DFT results

Within r2SCAN, the (0001) surface of Zr2In2N in P-3m1 is found to have a molecular H2O adsorption energy (DFT, r2SCAN) of -0.35 eV.
K2HgGeS4 in I-42m was studied in r2SCAN+rVV10, where its formation energy per atom equals -0.89 eV per atom.
Ba4Ge2Te5Se3 in P1 was studied in r2SCAN+rVV10, where its calculated E_gap equals 1.03 eV.
A (110) slab of Rh-Nb-Al compound Rh2NbAl in Fm-3m (slab: large) was studied in r2SCAN, where its DFT-r2SCAN adsorption energy of atomic oxygen equals -1.63 eV, its *CO adsorption energy ΔE from r2SCAN equals -1.99 eV and its r²SCAN adsorption energy difference ΔE_O − ΔE_CO equals 0.36 eV.
the magnesium mercury tin selenide Mg8Hg3SnSe12 in P1 was studied in HSEsol, where its calculated band gap with SOC equals 1.20 eV, its crystallographic density Dx equals 4.77 g/cc and its energy above the convex hull of competing phases equals 69 meV/atom.
MgIn2GeN4 in Pc was studied in r2SCAN+rVV10, where its calculated E_gap equals 1.39 eV.
Within r2SCAN+rVV10, Hf3Fe2Si3 in Cmcm is found to have an average volume per atom of 15.3 A^3/atom.
Experiment gives SrCu2Sb2 (P4/nmm) a band gap of 0 eV (a metal, no gap). the strontium copper antimonide SrCu2Sb2 in P4/nmm was studied in HSE06 with spin-orbit coupling, where its calculated E_gap equals 0.00 eV.
A (001) slab of Sb(SO4)F3 in P212121 was studied in r2SCAN (remark: on (001), next to O and Sb), where its r2SCAN final-state (FS) energy of H2 split into neighbouring adsorbates equals -1.01 eV.
A (01-18) slab of MgHgSeS in R3m was studied in r2SCAN+rVV10, where its surface energy γ equals 0.46 J m-2.
A (11-23) slab of Ni-Sn compound NiSn in P63/mmc (without spin polarization) was studied in r2SCAN, where its work function equals 4.51 eV.
Zr3AlN in Cmcm was studied in HSE06, where its calculated E_gap equals 0.00 eV.
NaTlS3 in Cm was studied in r2SCAN+rVV10, where its formation energy per atom equals -0.51 eV per atom.
the hafnium nickel silicide HfNiSi in Pnma was studied in r2SCAN, where its net magnetization equals 0.00 Bohr magnetons per atom.
Within r2SCAN, a (10-3) slab of vanadium nitride V32N3 in P2/m is found to have a surface energy γ of 2.75 J m-2.
disodium cyanamide (Na2CN2) in C2/m was studied in r2SCAN, where its rigidity modulus equals 24 GPa and its Young's modulus (Y) equals 62 GPa.
As on Ge's site in KGe3As3 in Pnma was studied in the study of a defect in HSE06 (with r2SCAN's lattice and size correction), where its HSE06 donor ionization energy equals 0.37 eV, its EA − E_VBM of the defect (HSE06) equals 1.20 eV and its HSE06 energy separation between the deepest defect level and the nearest band edge equals 0.37 eV.
AgHg2AlTe4 in I-42m was studied in r2SCAN+rVV10, where its lowest antisite pair formation energy equals 0.16 eV.
Within r2SCAN, a (100) slab of Sr-Mg-In compound Sr3Mg2In9 in Immm is found to have a work function of 3.80 eV.
A (015) slab of Y-Hf-Rh compound Y5HfRh6 in Immm was studied in r2SCAN, where its surface energy γ equals 1.44 J m-2.
Within r2SCAN, a (411) slab of Cu-Au compound Cu5Au4 in I4/mmm is found to have a surface energy γ of 1.22 J m-2.
Measurements on PtSe2 (1T, P-3m1) find a band gap of 0.62 eV (film, bilayer, scanning tunneling spectroscopy). sudovikovite (platinum diselenide) was studied in HSE06, where its calculated E_gap equals 0.17 eV.
A (001) slab of magnesium zinc oxide Mg2ZnO3 in Cmcm was studied in r2SCAN, where its valence band maximum below the vacuum level equals 5.32 eV.
A (10-1) slab of thulium gallium germanide Tm2GaGe in P21/m was studied in RPBE (remark: on (10−1)), where its dissociative adsorption barrier of gas-phase CO2 (RPBE) equals 0.00 eV.